zinc blende gallium mononitride (F$\bar{4}$3m) | r2SCAN+rVV10 | V/N 11.3 Å3/atom [expt.: GaN (P63mc): volume = 11.52 Å³/atom (diffraction)]
(0 0 1) GdIrCu surface (Imma) | r²SCAN | *H$_2$O adsorption energy ΔE from r2SCAN -1.05 eV | *NH$_3$ adsorption energy ΔE from r2SCAN -1.05 eV | E$_{ads}$(H$_2$O) − E$_{ads}$(NH$_3$) (r2SCAN) 0.002 eV
9R-barium metasilicate | r2SCAN, of the electrons alone, at long wavelengths | n 1.914 | birefringence Δn 0.021 [expt.: BaSiO3 (amorphous): refractive index = 1.646 (at 589 nm)]
LaNi$_2$GeAs (P4/nmm) | r²SCAN | theoretical band gap 0.00 eV
V$_2$WO$_6$ (P4$_2$/mnm), neutral O vacancy defect | r²SCAN | change in total cell magnetization due to one vacancy 0.00 μ_B
Zr$_4$CuC$_2$N (R$\bar{3}$m) | r²SCAN | magnetic moment 0.00 μB per atom
A-site-ordered perovskite calcium copper ruthenate, neutral O vacancy defect, O-rich | PBEsol | ΔE$_f$ 3.13 eV
Sb(BF$_4$)F$_4$ (P2$_1$/c) | r²SCAN | ε$_{elec}$ from r2SCAN 1.94
(1 2 1) HfTaRe surface (Imma) | r²SCAN | work function Φ 4.12 eV
Ag$_8$Mg$_{16}$Ga$_7$SbTe$_{32}$ (I$\bar{4}$2m) | HSEsol | theoretical band gap 1.37 eV
CuAlOS (P4/nmm) | r²SCAN | formation energy from the elements -1.58 eV atom⁻¹
Zn17RhW18N36 (C2/m), (100) surface | r²SCAN | work function Φ 3.81 eV
Ag16PtSn7Se16S8 (Pm) | r2SCAN+rVV10 | magnetic moment 0.00 μB per atom
BiCd15Se16 (Im-3m) | B3LYP | crystal density 6.64 g/cm3 | energy relative to competing phases 224 meV per atom
(1 0 0) Nb$_8$Re surface (I4/mmm) | r²SCAN | work function Φ 3.71 eV
Sc$_5$MgCo$_4$ (P4/mmm) | r²SCAN | V/N 17.2 Å3/atom
HfGaGe (Cmcm), (010) surface, sites: 1 | RPA, on RPBE's structures | RPA adsorption energy of O -1.00 eV
(1 1 0) Ti$_2$ReOs surface (Fm$\bar{3}$m) | r2SCAN+rVV10 | work function Φ 4.73 eV
Ti$_7$NbC$_8$ (Fm$\bar{3}$m) | r²SCAN | bulk modulus K 270 GPa
Sc$_2$Ti$_2$O$_7$ (C2/m) | DD-r2SCANH | lowest direct band-to-band transition energy minus band gap in DD-r2SCANH 0.13 eV
ZrSi26C27 (F-43m), (311) surface | r²SCAN (remark: may be polar) | surface energy 3.60 J/m2
Ba$_{12}$Sr$_4$Ti$_{15}$GeO$_{48}$ (Cm) | r2SCANh | V/N 12.6 Å3/atom
hcp Re (P63/mmc) | r2SCAN+rVV10 | magnetic moment 0.00 μB per atom
rubidium cadmium tribromide (Pnma) | r²SCAN | crystal density 4.54 g/cm3 | energy relative to competing phases -17 meV per atom | E$_{coh}$ 2.62 eV atom⁻¹ [expt.: density = 4.68 g/cm³ (NH4CdCl3 type)]